First-principles data

DFT (PBE) predicts that 2H-Si0.5Ge0.5 has a calculated band gap of 0.37 eV. Experimentally, Si0.5Ge0.5 (alloy, amorphous) has an optical gap of 1.45 eV (film, hydrogenated a-Si,Ge:H, about 50 at.% Ge, glow discharge, Tauc plot).
DFT (PBEsol) gives CdF3H3Ti (Pmmm, no. 47) (-2.4% uniaxial strain along [010]) a longest distance from Cd to its first shell of neighbours of 1.864 Å and a mean transverse strain of 0.129 %.
GFN1-xTB (tight binding) predicts that wurtzite GaP (P63mc) has an elastic constant C44 of 32.10 GPa, a Poisson's ratio (Hill average) of 0.262, a Vickers hardness (empirical estimate) of 5.904 GPa, a longitudinal speed of sound in a polycrystal of 5.717 km/s, a transverse speed of sound in a polycrystal of 3.247 km/s and an elastic Debye temperature of 380.4 K. Measurements on GaP (F-43m) find a Poisson's ratio of 0.244 (isotropic average of measured elastic constants), a longitudinal speed of sound of 6.33 km/s, a transverse speed of sound of 3.75 km/s and a Debye temperature of 436 K (calorimetric, low-temperature limit). Measurements on GaP (zinc-blende, F-43m) find a Knoop hardness of 950 kgf/mm².
DFT (PBEsol) predicts that Ba2Cu3O7Y (Pmmm, no. 47) (-4.5% biaxial strain in the (010) plane, other dimensions held) has a mean distance to the nearest neighbour of 2.017 Å, a shortest distance from Y to its first shell of neighbours of 2.292 Å and a longest distance from Y to its first shell of neighbours of 2.341 Å.
DFT-LDA predicts that O6Ti2Zr (C2, no. 5) (+1.5% biaxial strain in the (100) plane) (remark: doubtful) has a hole mass (harmonic mean over directions) of 1.694 m_e.
DFT (PBE) predicts that AgCu3Ru2S6 (C2/m, no. 12) has a calculated band gap of 0.00 eV.
hybrid DFT (HSE06) predicts that rhombohedral AlLaO3 (R-3c, no. 167) (at 3 GPa) has a calculated smallest direct gap of 5.547 eV. Measurements on AlLaO3 (perovskite, R-3c) at ambient pressure find a band gap of 5.6 eV.
GFN1-xTB (tight binding) gives Ga4AlAs5 (I-4m2) (remark: without LO-TO splitting) a highest zone-center phonon of 337 cm-1.
rev-vdW-DF2 predicts that AlBN2 (Amm2, no. 38) (at 3 GPa) has a change in volume of -6.189 %.
DFT (PBE) predicts that RuNiPtAl2 (I4mm) has a density of states within about 0.2 eV of the Fermi level of 1.153 states/eV per atom.
DFT (PBE) predicts that Cu2ScAlO4 (P-3m1) has a bulk modulus of 147 GPa.
DFT (PBEsol) gives L12 Fe3Ni a magnetic moment of 1.50 μB/atom.
DFT (PBEsol) predicts that a two-dimensional crystal of S2Sb2SnTe2 (-0.5% biaxial strain in its plane) (remark: doubtful) has an electron affinity of 4.08 eV.
DFT (PBE) predicts that Al2HfO6Pb (Imm2, no. 44) (-3% biaxial strain in the (010) plane) has a calculated smallest direct gap of 3.574 eV.
WC gives Sn2ZnH6 (I4/mmm) a density of states at the Fermi level of 0.123 states/eV per atom.
PW91 predicts that cubic perovskite CaO3Sn has a volume of 13.4 Å³/atom. Measurements on it find a volume of 12.28 Å³/atom (diffraction).
rVV10 predicts that ReSSe (R3m, no. 160) has a bulk modulus of 46 GPa.
PET-OMat-S (machine-learned potential) gives Co3Pd2 (R-3m, no. 166) (+0.8% biaxial strain in the (001) plane) a volume of 13.0 Å³/atom.
PBE+D3(BJ) gives ordered In0.75Ga0.25Te0.5Se0.5 (Cm, no. 8) (remark: doubtful: the gap is so narrow that the bands may be inverted) a hole mass (harmonic mean over directions) of 0.121 m_e.
DFT (PBEsol) predicts that ordered Sc0.5Ga0.25Al0.25N (P4/mmm, no. 123) has a shear modulus (Hill average) of 159.0 GPa, a Young's modulus (Hill average) of 383.6 GPa, an elastic constant C11 of 461.3 GPa, an elastic constant C12 of 66.82 GPa and an elastic constant C13 of 131.7 GPa.
DFT (r2SCAN) gives NSc (P-6m2, no. 187) (remark: doubtful: it includes the strain energy of another functional's geometry) an energy relative to the rocksalt structure of 548.2 meV/atom.
rev-vdW-DF2 gives MoZrSe4 (P-6m2) (remark: without LO-TO splitting) a highest zone-center phonon of 318 cm-1.
MACE-MPA-0 (machine-learned potential) predicts that BiRbSe2 (R-3m, no. 166) has a lowest optical phonon at the zone centre (negative if imaginary) of 45.28 cm⁻¹.
DFT (r2SCAN) gives ordered Sc0.625Al0.375N (R-3m, no. 166) (at 8 GPa) an electron effective mass of 0.34 m_e.